Calculated properties

r2SCAN gives calcium pyroniobate [C2/m] a cell volume per atom of 16.1 Å³/atom. When Ca2Nb2O7 (Pna21) is measured, the volume is 12.73 Å³/atom (293 K, diffraction).

SevenNet-l3i5 (machine-learned potential) predicts that LuSc3In4 [I4/mmm] (remark: without LO-TO splitting) has a highest phonon wavenumber at q = 0 (without LO–TO splitting) of 183 cm⁻¹.

r2SCAN gives ordered Cd₀.₂₅Hg₀.₂₅Zn₀.₅Se [P3m1] (remark: without LO-TO splitting) a highest phonon wavenumber at q = 0 (without LO–TO splitting) of 226 cm⁻¹.

r2SCAN gives RbAgGe₂ [P4/mmm] (remark: without LO-TO splitting) a highest phonon wavenumber at q = 0 (without LO–TO splitting) of 416 cm⁻¹.

PBEsol predicts that BaPt₄Cd [F4̄3m] ((001) plane strained biaxially by -1%) has a N(E) within ~0.2 eV of EF of 0.735 states/eV per atom, a strain energy per atom of 2.381 meV atom⁻¹ and a mean in-plane normal stress in the tension-positive convention of -2.071 GPa.

vdW-DF-cx gives ordered SrCaCdAsSb₀.₅P₀.₅ [Cm] a directional harmonic mean hole mass ⟨1/mh*⟩⁻¹ of 0.194 m₀ and a mixing energy relative to SrCaCdAsSb and SrCaCdAsP in the Cmc21 structure of 13.17 meV atom⁻¹.

LC-ωPBE gives ordered PbGeS₀.₅Te₁.₅ [R3m] a theoretical E_gap of 4.22 eV.

r2SCAN predicts that Rh₂CuGe [Fm3̄m] has a N(E) within ~0.2 eV of EF of 0.367 states/eV per atom and a mean carrier speed at the Fermi energy of 5.422 10⁵ m/s.

PET-OMat-S (machine-learned potential) gives Ag₂PS₄ [I4̄2m] (remark: without LO-TO splitting) a highest phonon wavenumber at q = 0 (without LO–TO splitting) of 508 cm⁻¹.

r²SCAN+D3(BJ) predicts that Zr₃SSe₅ [P3m1] ((0001) plane strained biaxially by -1%) has a strain energy per atom of 2.296 meV atom⁻¹ and a mean in-plane normal stress in the tension-positive convention of -1.495 GPa.

rev-vdW-DF2 gives SnZnS₂ [R3m] an electron effective mass m* of 0.47 m₀.

PET-OMAD-S (machine-learned potential) predicts that galena (lead(II) sulfide) ((111) plane strained biaxially by -2%) has a minimum optical phonon frequency ω_min at the Γ point (imaginary modes negative) of 65.22 cm⁻¹.